First-principles data

ScHfRu2 (No. 123) by PBE → DOS within ~0.2 eV of E_F 0.450 states/eV per atom, ⟨v_F⟩ 6.123 10⁵ m/s
Li3FeN2 (Ibam) by MACE-MPA-0 (machine-learned potential) → G_VRH 56.91 GPa, Hill-averaged Young's modulus 142.0 GPa
Hf2CoNi3Si4 (No. 21), (100) plane strained biaxially by -1.5% by PBE → DOS within ~0.2 eV of E_F 0.532 states/eV per atom, spin polarization near the Fermi level -1.36 %, maximum local spin moment 0.542 μ_B, strain-induced change in total energy 6.573 meV atom⁻¹, mean in-plane stress (negative in compression) -5.022 GPa
CrVO4-type iron phosphate, AFM, alternating (001) planes by LDA+U → maximum local spin moment 4.201 μ_B [experimental value: FePO4 (Pnma): ordered moment = 4.15 μB (for Fe, at 2 K, by neutron diffraction, on a powder)]
K2TiCl6 (Fm-3m), on the lattice of Rb2TiCl6 by PBE (remark: without LO-TO splitting) → highest-frequency Γ mode without LO–TO splitting 315 cm-1
Pd2Ni5 (No. 166), AFM, alternating (11-20) planes by PBEsol (remark: doubtful: the average over energy may be far from the value at the Fermi level itself, and can even change the other way) → DOS within ~0.4 eV of E_F 2.006 states/eV per atom
ordered NbMoS2.5Se1.5, freestanding sheet by r²SCAN+rVV10 → DOS within ~0.2 eV of E_F 0.515 states/eV per atom
In2AuSn (No. 156) by PBEsol (remark: doubtful) → ⟨v_F⟩ 8.809 10⁵ m/s
Zr5TiN6 (No. 12) by r²SCAN+rVV10 (remark: doubtful: it includes the strain energy of another functional's geometry) → ΔH_f -2.03 eV/atom
ordered BiSbS1.5Te1.5 (No. 8), ε = +1.5% along [010], all other strain components zero by PBE+D3(BJ) → average nearest-neighbor distance 2.828 angstrom, shortest Bi–neighbor distance in the first coordination shell 2.753 angstrom, maximum first-shell bond length around bismuth 3.216 angstrom
BaCa2PbO (No. 123), (100) plane strained biaxially by +1% by RPBE → calculated band gap 0.00 eV
β-silicon nitride (No. 176), P63 before optimization by GFN1-xTB (tight binding) → calculated direct gap E_g,dir 5.208 eV [experimental value: Si3N4 (cubic spinel, Fd-3m): band gap = 4.8 eV (powder, soft X-ray absorption and emission spectroscopy)]
WMo6 (No. 148), (0001) plane strained biaxially by -2% by EAM (force field) → mean atomic volume 15.4 Å3/atom
YBi2O4Cl (P4/mmm), +2.25% uniaxial strain along [001] by PBE → strain-induced change in total energy 1.580 meV atom⁻¹, uniaxial stress (+ tensile, − compressive) 1.532 GPa
Cd7HgS8 (Cm), +2% biaxial strain in the (010) plane by CHGNet 0.3.0+D3(BJ) (machine-learned potential) → strain-induced change in total energy 2.418 meV atom⁻¹, mean in-plane stress (negative in compression) 0.750 GPa
ilmenite-type magnesium metasilicate, (0001) plane strained biaxially by +1.5% by PBE → mean atomic volume 9.3 Å3/atom [experimental value: unstrained MgSiO3 (R-3): volume = 8.75 Å³/atom (diffraction)]
Ca2AlTaO6 (No. 123) by PBE → bulk modulus 176 GPa
TaNb2N3 (No. 11), -1% uniaxial strain parallel to [001] by PET-OMat-S (machine-learned potential) → strain-induced change in total energy 0.709 meV atom⁻¹, uniaxial stress (+ tensile, − compressive) -2.138 GPa
Al4N3F3 (No. 5), (001) plane strained biaxially by -2% by PBE → maximum first-shell bond length around aluminum 2.077 angstrom, lattice strain Δd/d_0 of the (001) planes 1.159 %
VCrSe2 (C2/m), +2% biaxial strain in the (001) plane, other dimensions held by PBE → total magnetic moment per atom 0.00 μB per atom
GeSi2O6 (No. 21) by PBE (remark: doubtful) → hole eff. mass (directional harmonic avg.) 3.153 m_0
Zn3Se2S (No. 44) by PET-OMAD-S (machine-learned potential) → ΔH_f -0.72 eV/atom
SrSnHfZrO6 (No. 160), (0001) plane strained biaxially by -1.5% by PBE → lattice strain Δd/d_0 of the (0001) planes 1.345 %
ordered SnSe0.4Te0.6 (No. 166), ε = +2.4% along [0001], all other strain components zero by LDA → strain-induced change in total energy 3.779 meV atom⁻¹, uniaxial stress (+ tensile, − compressive) 1.699 GPa